Calculated properties

Calculations on IrSn3As3 [Cm, monoclinic] with HSE06 yield a theoretical E_gap of 0.75 eV. With r2SCAN, we obtain for LaTcRuSi2 [I-4m2] a theoretical E_gap of 0.00 eV. Calculations on ZrSnS4 [P2/m, monoclinic] with r2SCAN+rVV10 yield a theoretical E_gap of 0.26 eV. Calculations on SrAlSiH [P-3m1, trigonal] with DD-r2SCANH with spin-orbit coupling yield a theoretical E_gap of 0.75 eV. In the lab, SrAlSiH (P3m1) shows an optical gap of 0.63 eV (at an unstated temperature, by optical absorption). Calculations on rhombohedral RbGeI3 with HSE06 yield a theoretical E_gap of 1.00 eV. Calculations on Rb2TeI2Cl4 [I4/mmm, tetragonal] with r2SCAN+rVV10 yield a theoretical E_gap of 1.73 eV. With r2SCAN, we obtain for Cs2ZnSb4O8 [P-4] a theoretical E_gap of 3.52 eV. With HSE06, we obtain for NaCaSbO4 [Pmc21, orthorhombic] a theoretical E_gap of 3.96 eV. With HSE06, we obtain for TlLaF4 [P4/mmm, tetragonal] a theoretical E_gap of 5.03 eV. With HSE06, we obtain for SrAsH [R3m, rhombohedral] a theoretical E_gap of 1.33 eV. With HSE06, we obtain for GaGeTe3 [R-3, rhombohedral] a theoretical E_gap of 0.75 eV. With an optimally tuned hybrid with spin-orbit coupling, we obtain for BiTaO4 [C2/c, monoclinic] a theoretical E_gap of 3.96 eV. As measured, BiTaO4 (P-1) has a band gap of 2.77 eV (powder, UV-visible diffuse reflectance). Calculations on NaCaBi [Pnma, orthorhombic] with DD-r2SCANH with spin-orbit coupling yield a theoretical E_gap of 1.04 eV. Calculations on CaSnI4 [Pmm2, orthorhombic] with HSE06 yield a theoretical E_gap of 1.90 eV. With r2SCAN+rVV10, we obtain for RbB2F7 [P21, monoclinic] a theoretical E_gap of 9.16 eV. With HSE06+D3, we obtain for BiSBr [Pnma] a theoretical E_gap of 2.63 eV. As measured, it has a band gap of 1.88 eV (SbSI type). With r2SCAN, we obtain for Mg3NiPt2Sn3 [P-62m] a theoretical E_gap of 0.00 eV. With HSE06, we obtain for K2O [P-3m1] a theoretical E_gap of 2.19 eV. With HSE06, we obtain for Be(OH)F [R3, rhombohedral] a theoretical E_gap of 7.96 eV. With r2SCAN, we obtain for Tl2HgS2 [P21/c] a theoretical E_gap of 1.22 eV. With DD-RSH-CAM with spin-orbit coupling, we obtain for Ba3SbI3 [Pmmm, orthorhombic] a theoretical E_gap of 2.12 eV. With HSE06, we obtain for CaZn4O5 [I-4, tetragonal] a theoretical E_gap of 3.06 eV. Calculations on RbW2SbO8 [Cc, monoclinic] with DD-r2SCANH with spin-orbit coupling yield a theoretical E_gap of 3.99 eV. Calculations on SrYInTe3 [C2/m, monoclinic] with HSE06 yield a theoretical E_gap of 1.13 eV.